* Sc3ZnN (R-3c): DFT (PBEsol) Hill-averaged shear modulus GH 67.82 GPa, VRH Young's modulus 169.3 GPa, elastic modulus C11 212.5 GPa, elastic modulus C12 71.80 GPa, elastic modulus C13 54.13 GPa, elastic modulus C33 223.8 GPa
* orthorhombic Ca3BaSr2N2Sb2 (Fmmm, no. 69): PET-OMat-S (machine-learned potential) Hill-averaged shear modulus GH 39.01 GPa, VRH Young's modulus 92.56 GPa, highest Γ-point phonon frequency of the simulation cell 393.0 cm^-1, enthalpy of mixing ΔH_mix from the P4/mmm end members SrCa2NSb and SrBa2NSb 24.68 meV/atom, VRH Poisson's ratio 0.186, longitudinal sound speed in the polycrystalline material 4.819 km s⁻¹
* Hg6ZnCd5Se4Te8 (Fmm2): PET-MAD-S 1.6 (machine-learned potential) Hill-averaged shear modulus GH 14.51 GPa, VRH Young's modulus 39.03 GPa, highest Γ-point phonon frequency of the simulation cell 182.8 cm^-1, enthalpy of mixing ΔH_mix from the Pmm2 end members Hg3Zn3Se2Te4 and Hg3Cd3Se2Te4 -0.068 meV/atom, VRH Poisson's ratio 0.345, longitudinal sound speed in the polycrystalline material 3.020 km s⁻¹
* tetragonal CsKTe (cesium potassium telluride) (P4/nmm, no. 129): PET-OMat-S (machine-learned potential) Hill-averaged shear modulus GH 5.27 GPa, VRH Young's modulus 13.71 GPa, elastic modulus C11 19.21 GPa, elastic modulus C12 4.79 GPa, elastic modulus C13 9.14 GPa, elastic modulus C33 19.82 GPa
* orthorhombic Cu2Au6In intermetallic (Immm, no. 71): PET-MAD-S 1.6 (machine-learned potential) Hill-averaged shear modulus GH 17.46 GPa, VRH Young's modulus 49.69 GPa, highest Γ-point phonon frequency of the simulation cell 141.6 cm^-1, VRH Poisson's ratio 0.423, longitudinal sound speed in the polycrystalline material 2.901 km s⁻¹, S-wave velocity of the polycrystalline material 1.061 km s⁻¹
* rhombohedral Mn3Fe3Co5Si5 (manganese iron cobalt silicide) (R3m, no. 160): MACE-MPA-0 (machine-learned potential) Hill-averaged shear modulus GH 112.5 GPa, VRH Young's modulus 283.1 GPa, elastic modulus C11 379.3 GPa, elastic modulus C12 118.5 GPa, elastic modulus C13 87.56 GPa, elastic modulus C33 408.4 GPa
* Cu2ZnBr4 (P-42m): PET-OMat-S+D3(BJ) (machine-learned potential) Hill-averaged shear modulus GH 11.43 GPa, VRH Young's modulus 30.54 GPa, elastic modulus C11 39.70 GPa, elastic modulus C12 25.23 GPa, elastic modulus C13 27.93 GPa, elastic modulus C33 38.50 GPa
* tetragonal H8N2IBr (P4mm, no. 99): vdW-DF2 Hill-averaged shear modulus GH 6.66 GPa, VRH Young's modulus 16.90 GPa, enthalpy of mixing ΔH_mix from the P4/nmm end members H4NI and H4NBr 3.629 meV/atom, VRH Poisson's ratio 0.270
* monoclinic Lu3YS4Te2 (C2, no. 5): DFT (PBEsol) (remark: doubtful: it relaxed to a cell whose proportions differ from the given one's by over 8%) Hill-averaged shear modulus GH 26.64 GPa, VRH Young's modulus 67.86 GPa, highest Γ-point phonon frequency of the simulation cell 326.8 cm^-1, enthalpy of mixing ΔH_mix from the Immm end members Lu2S2Te and Y2S2Te 1.041 meV/atom, VRH Poisson's ratio 0.274, longitudinal sound speed in the polycrystalline material 3.782 km s⁻¹
* tetragonal GaAlZnSiAs4 (I-4, no. 82): SevenNet-0+D3(BJ) (machine-learned potential) Hill-averaged shear modulus GH 24.19 GPa, VRH Young's modulus 64.80 GPa, highest Γ-point phonon frequency of the simulation cell 329.7 cm^-1, enthalpy of mixing ΔH_mix from the I-42m end members ZnGa2SiAs4 and ZnAl2SiAs4 -2.110 meV/atom, VRH Poisson's ratio 0.339, longitudinal sound speed in the polycrystalline material 4.665 km s⁻¹
* orthorhombic SrMgGe3 (strontium magnesium germanide) (Cmcm, no. 63): PET-MAD-S 1.6 (machine-learned potential) Hill-averaged shear modulus GH 19.60 GPa, VRH Young's modulus 51.55 GPa, VRH Poisson's ratio 0.315, longitudinal sound speed in the polycrystalline material 3.929 km s⁻¹, S-wave velocity of the polycrystalline material 2.041 km s⁻¹, Debye temperature from elastic wave velocities 238.2 K
* monoclinic ordered Hf0.5Zr1.5S3 (C2/m, no. 12): SevenNet-l3i5 (machine-learned potential) Hill-averaged shear modulus GH 35.06 GPa, VRH Young's modulus 90.57 GPa, VRH Poisson's ratio 0.292, longitudinal sound speed in the polycrystalline material 4.768 km s⁻¹, S-wave velocity of the polycrystalline material 2.586 km s⁻¹, Debye temperature from elastic wave velocities 314.3 K
* orthorhombic Ti2Mn3PdCd2 intermetallic (Fmmm, no. 69): PET-OMat-S (machine-learned potential) Hill-averaged shear modulus GH 38.76 GPa, VRH Young's modulus 103.2 GPa, highest Γ-point phonon frequency of the simulation cell 237.4 cm^-1, VRH Poisson's ratio 0.331, longitudinal sound speed in the polycrystalline material 4.431 km s⁻¹, S-wave velocity of the polycrystalline material 2.228 km s⁻¹
* tetragonal Sc5Ir4Ga intermetallic (P4/mmm, no. 123): PET-OMAD-S (machine-learned potential) (remark: doubtful: the cell is unstable against strain in DFT) Hill-averaged shear modulus GH 47.97 GPa, VRH Young's modulus 128.9 GPa, elastic modulus C11 167.5 GPa, elastic modulus C12 134.6 GPa, elastic modulus C13 119.3 GPa, elastic modulus C33 159.5 GPa
* LaHfAu2Ga2 (P-6m2): MACE-MPA-0 (machine-learned potential) Hill-averaged shear modulus GH 42.86 GPa, VRH Young's modulus 111.5 GPa, elastic modulus C11 180.0 GPa, elastic modulus C12 86.12 GPa, elastic modulus C13 55.53 GPa, elastic modulus C33 117.2 GPa
* tetragonal KN3: DFT (r2SCAN) Hill-averaged shear modulus GH 14.34 GPa, VRH Young's modulus 36.12 GPa, elastic modulus C11 51.48 GPa, elastic modulus C12 19.22 GPa, elastic modulus C13 13.52 GPa, elastic modulus C33 35.23 GPa [expt.: C13 11.7 GPa (ultrasonic), C33 32.3 GPa (ultrasonic)]
* tetragonal La4PSe2S (I4/mmm, no. 139): SevenNet-l3i5 (machine-learned potential) Hill-averaged shear modulus GH 31.87 GPa, VRH Young's modulus 83.16 GPa, elastic modulus C11 171.7 GPa, elastic modulus C12 25.78 GPa, elastic modulus C13 23.25 GPa, elastic modulus C33 152.2 GPa
* tetragonal MgHfPt2Sb2 (magnesium hafnium platinum antimonide) (I-42d, no. 122): PET-OMAD-S (machine-learned potential) Hill-averaged shear modulus GH 44.55 GPa, VRH Young's modulus 117.5 GPa, elastic modulus C11 152.8 GPa, elastic modulus C12 86.65 GPa, elastic modulus C13 84.53 GPa, elastic modulus C33 151.9 GPa
* HgZnTe2 (P3m1): Stillinger-Weber (force field) Hill-averaged shear modulus GH 17.11 GPa, VRH Young's modulus 45.87 GPa, elastic modulus C11 77.75 GPa, elastic modulus C12 38.60 GPa, elastic modulus C13 32.91 GPa, elastic modulus C33 69.36 GPa
* Hf3Sc3Ru4Ni2 (I4/mmm): MACE-MPA-0 (machine-learned potential) Hill-averaged shear modulus GH 72.81 GPa, VRH Young's modulus 188.6 GPa, highest Γ-point phonon frequency of the simulation cell 261.0 cm^-1, enthalpy of mixing ΔH_mix from the P4/mmm end members Sc3Ru2Ni and Hf3Ru2Ni -41.34 meV/atom, VRH Poisson's ratio 0.295, longitudinal sound speed in the polycrystalline material 5.017 km s⁻¹
* orthorhombic KRbMnF5 (potassium rubidium manganese fluoride) (Pmmm, no. 47): DFT (PBEsol) Hill-averaged shear modulus GH 7.77 GPa, VRH Young's modulus 20.84 GPa, highest Γ-point phonon frequency of the simulation cell 557.4 cm^-1, maximum site-projected spin moment 3.644 μ_B, VRH Poisson's ratio 0.341, longitudinal sound speed in the polycrystalline material 3.171 km s⁻¹
* tetragonal Mg2CdHgSe4 (magnesium cadmium mercury selenide) (I-42m, no. 121): MACE-MPA-0 (machine-learned potential) Hill-averaged shear modulus GH 15.19 GPa, VRH Young's modulus 40.58 GPa, elastic modulus C11 53.58 GPa, elastic modulus C12 35.96 GPa, elastic modulus C13 35.20 GPa, elastic modulus C33 50.48 GPa
* orthorhombic Ni2PtAg5 intermetallic (Cmmm, no. 65): SevenNet-l3i5 (machine-learned potential) Hill-averaged shear modulus GH 40.79 GPa, VRH Young's modulus 111.6 GPa, highest Γ-point phonon frequency of the simulation cell 208.2 cm^-1, enthalpy of mixing ΔH_mix from the Cmmm end members Pt3Ag5 and Ni3Ag5 -10.92 meV/atom, VRH Poisson's ratio 0.368, longitudinal sound speed in the polycrystalline material 4.192 km s⁻¹
* rhombohedral Ca2CsO6I (R3, no. 146): DFT (r2SCAN) Hill-averaged shear modulus GH 30.06 GPa, VRH Young's modulus 79.45 GPa, elastic modulus C11 122.4 GPa, elastic modulus C12 52.39 GPa, elastic modulus C13 49.45 GPa, elastic modulus C33 119.4 GPa
* orthorhombic ordered Sn1.5Si1.5N4 (Imm2, no. 44): SevenNet-l3i5+D3(BJ) (machine-learned potential) Hill-averaged shear modulus GH 99.92 GPa, VRH Young's modulus 262.7 GPa, highest Γ-point phonon frequency of the simulation cell 846.5 cm^-1, VRH Poisson's ratio 0.315, Vickers hardness (empirical model) 15.09 GPa, longitudinal sound speed in the polycrystalline material 7.833 km s⁻¹
* monoclinic Al3Co3Nb2TaLi3 (Cc, no. 9): PET-OMat-S (machine-learned potential) Hill-averaged shear modulus GH 64.08 GPa, VRH Young's modulus 163.6 GPa, VRH Poisson's ratio 0.277, longitudinal sound speed in the polycrystalline material 5.630 km s⁻¹, S-wave velocity of the polycrystalline material 3.128 km s⁻¹, Debye temperature from elastic wave velocities 434.2 K
* monoclinic GeS2 (P21/c, no. 14): r2SCAN+D3(BJ) Hill-averaged shear modulus GH 8.94 GPa, VRH Young's modulus 22.74 GPa, VRH Poisson's ratio 0.272 [expt.: GeS2 (amorphous): shear modulus 6.06 GPa (glass, listed for glass transition range), Young's modulus 20 GPa]
* Ba2CaAlGaP4 (Cm): PET-OMat-S+D3(BJ) (machine-learned potential) Hill-averaged shear modulus GH 29.92 GPa, VRH Young's modulus 74.77 GPa, highest Γ-point phonon frequency of the simulation cell 429.0 cm^-1, enthalpy of mixing ΔH_mix from the C2/m end members Ba2CaAl2P4 and Ba2CaGa2P4 1.354 meV/atom, VRH Poisson's ratio 0.249, longitudinal sound speed in the polycrystalline material 4.696 km s⁻¹
* Ir2RhCo3 (P3m1): MACE-MPA-0 (machine-learned potential) Hill-averaged shear modulus GH 128.2 GPa, VRH Young's modulus 331.7 GPa, elastic modulus C11 521.2 GPa, elastic modulus C12 197.1 GPa, elastic modulus C13 142.7 GPa, elastic modulus C33 421.5 GPa
* monoclinic Mg2Ge2PSb2As (C2, no. 5): hybrid DFT (HSE06) Hill-averaged shear modulus GH 26.22 GPa, VRH Young's modulus 67.52 GPa, enthalpy of mixing ΔH_mix from the C2 end members Mg2Ge2PAs3 and Mg2Ge2PSb3 22.65 meV/atom, VRH Poisson's ratio 0.288, longitudinal sound speed in the polycrystalline material 4.585 km s⁻¹, S-wave velocity of the polycrystalline material 2.502 km s⁻¹
* tetragonal Ti2CoIrAs2 (titanium cobalt iridium arsenide) (P-4m2, no. 115): hybrid DFT (HSE06) Hill-averaged shear modulus GH 87.83 GPa, VRH Young's modulus 228.3 GPa, enthalpy of mixing ΔH_mix from the F-43m end members TiIrAs and TiCoAs 28.59 meV/atom, VRH Poisson's ratio 0.300, longitudinal sound speed in the polycrystalline material 5.889 km s⁻¹, S-wave velocity of the polycrystalline material 3.148 km s⁻¹
* monoclinic Mn2Ti3O8 (manganese titanium oxide) (C2/m, no. 12): MACE-MPA-0 (machine-learned potential) (remark: not the ground state) Hill-averaged shear modulus GH 44.91 GPa, VRH Young's modulus 122.5 GPa, highest Γ-point phonon frequency of the simulation cell 633.9 cm^-1, VRH Poisson's ratio 0.363, longitudinal sound speed in the polycrystalline material 7.102 km s⁻¹, S-wave velocity of the polycrystalline material 3.290 km s⁻¹